Calculations on α-Mg with RPBE+D3 (remark: doubtful) yield a mean Fermi velocity of 9.122 10⁵ m/s.
When GeO2 (P3121) is measured, the formation enthalpy is -132.3 kcal/mol (hexagonal, α-quartz type, 298 K). Calculations on alpha-quartz GeO2 (space group P3121) with SevenNet-0 (machine-learned potential) yield an energy of formation of -1.7 eV/atom.
Calculations on TiTaAl2 (space group C2/m) (+1.5% uniaxial strain along [010]) with r2SCAN meta-GGA yield a longest distance from Ta to its first shell of neighbours of 2.888 Å.
In the lab, CdS (P63mc) shows a band gap of 2.4 eV (bulk). With GW (G0W0 from PBE), we obtain for wurtzite CdS a calculated smallest direct gap of 2.233 eV.
Calculations on Ba2OI2 (space group Ibam) with DFT-LDA yield a shear modulus (Hill average) of 10.73 GPa, a Young's modulus (Hill average) of 28.87 GPa, a Poisson's ratio (Hill average) of 0.345, a longitudinal speed of sound in a polycrystal of 2.879 km/s and a transverse speed of sound in a polycrystal of 1.401 km/s.
With PET-OMAD-S (machine-learned potential), we obtain for GeSi4C5 (space group R3m) a shear modulus (Hill average) of 167.3 GPa, a Young's modulus (Hill average) of 395.1 GPa, an elastic constant C11 of 454.5 GPa, an elastic constant C12 of 107.6 GPa, an elastic constant C13 of 57.14 GPa and an elastic constant C33 of 502.7 GPa.
In the lab, BAs (F-43m) shows a volume of 13.63 Å³/atom (diffraction). With DFT-LDA, we obtain for BAs (space group P63/mmc) a volume of 18 Å³/atom.
Calculations on L12 Pt3Zn (space group Pm-3m) (+3% uniaxial strain along [001]) with r2SCAN meta-GGA (remark: doubtful) yield a mean Fermi velocity of 4.133 10⁵ m/s.
Calculations on MgNiO2 (space group R-3m) with rigid-ion Morse (force field) yield a lowest optical phonon at the zone centre (negative if imaginary) of 209.6 cm⁻¹.
With DFT (PBE), we obtain for TeSe2 (space group P43212) (+2% biaxial strain in the (110) plane) a calculated smallest direct gap of 0.988 eV.
Calculations on a freestanding sheet of BiSbSTe2 (-1% biaxial strain in its plane) with HSE06 hybrid DFT yield a calculated smallest direct gap of 1.528 eV.
With DFT (PBE), we obtain for TaCrC2 (space group P-6m2) (at 5 GPa) a density of states within about 0.2 eV of the Fermi level of 0.658 states/eV per atom and a mean Fermi velocity of 3.591 10⁵ m/s.
With PET-MAD-S 1.6+D3(BJ) (machine-learned potential), we obtain for SnHfO4 (space group P-421m) an elastic constant C44 of 105.5 GPa, a Poisson's ratio (Hill average) of 0.293, a longitudinal speed of sound in a polycrystal of 6.630 km/s, a transverse speed of sound in a polycrystal of 3.589 km/s and an elastic Debye temperature of 517.4 K.
With DFT (PBE), we obtain for LuTaO4 (space group P2/c) an energy relative to the Pc structure of -30.26 meV/atom.
With DFT-LDA, we obtain for WMo3Se2Te6 (space group Imm2) (remark: doubtful: it includes the strain energy of another functional's geometry) an energy of formation of -0.3 eV/atom.
Calculations on In2PbP2 (space group Cmcm) with DFT (PBE) yield a volume of 26 Å³/atom.
In experiments on unstrained Au5Sn (R32), the volume is 17.88 Å³/atom (diffraction). Calculations on zeta′-Au5Sn (-1.5% biaxial strain in the (0001) plane) with r2SCAN meta-GGA (remark: doubtful: the k-mesh, or the interpolation on it, may be too coarse) yield a volume of 18 Å³/atom.
Calculations on TaTi3Si4 (space group Pm) with PET-MAD-S 1.6 (machine-learned potential) yield a shear modulus (Hill average) of 101.7 GPa, a Young's modulus (Hill average) of 248.9 GPa, a Poisson's ratio (Hill average) of 0.224, a longitudinal speed of sound in a polycrystal of 6.824 km/s, a transverse speed of sound in a polycrystal of 4.072 km/s and an elastic Debye temperature of 546.7 K.
Calculations on NbTiS4 (space group P-6m2) with PBE+D3(BJ) yield a volume of 19 Å³/atom.
In the lab, CdTe (F-43m) shows a band gap of 1.45 eV (bulk). With GLLB-SC, we obtain for zinc-blende CdTe (space group F-43m) a calculated band gap of 1.3 eV.
With DFT-LDA, we obtain for a freestanding sheet of PbO (on the lattice of SnO) (remark: doubtful: it relaxed to a cell whose proportions differ from the given one's by over 8%) a lowest optical phonon at the zone centre (negative if imaginary) of 64.17 cm⁻¹.
Calculations on Hg2STe (space group P3m1) (+2% uniaxial strain along [0001]) with DFT (PBE) yield a volume of 32 Å³/atom.
With mBJ, we obtain for Li4Ti2SiGeO10 (space group P-4m2) a calculated smallest direct gap of 4.955 eV.
Calculations on Mg3ZnO4 (space group P4/mmm) with rigid-ion Morse (force field) yield an elastic Debye temperature of 754.0 K.
With DFT (PBE), we obtain for Ba2SrHf3O9 (space group P4/mmm) (remark: without LO-TO splitting) a top optical phonon of 752 cm-1.
With DFT (PBEsol), we obtain for InGaAlSb3 (space group Imm2) (+3% shear strain between [010] and [100]) an energy relative to the unstrained cell of 1.593 meV/atom and a shear stress of 0.552 GPa.
With DFT (PBEsol), we obtain for PdNi3Al4 (space group P4/mmm) an energy of formation of -0.7 eV/atom.
Calculations on Nb3Ti2Ge3 (space group P63/mcm) with PET-OMat-S (machine-learned potential) yield a shear modulus (Hill average) of 37.22 GPa, a Young's modulus (Hill average) of 103.5 GPa, an elastic constant C11 of 236.9 GPa, an elastic constant C12 of 197.2 GPa, an elastic constant C13 of 59.15 GPa and an elastic constant C33 of 321.1 GPa.
Calculations on Al2PSb (space group P3m1) (-1% uniaxial strain along [11-20]) with PBE+D3(BJ) yield a calculated band gap of 0.2 eV.
With DFT (PBEsol), we obtain for B4N3P (space group P3m1) a calculated band gap of 0.0 eV.
Calculations on NbMoN2 (space group P3m1) with AM05 yield a volume of 10 Å³/atom.
With DFT (PBEsol), we obtain for a freestanding sheet of InGaSe2 (+3.2% uniaxial strain along a shortest lattice vector, other dimensions held) (remark: doubtful) an ionization energy of 5.8 eV.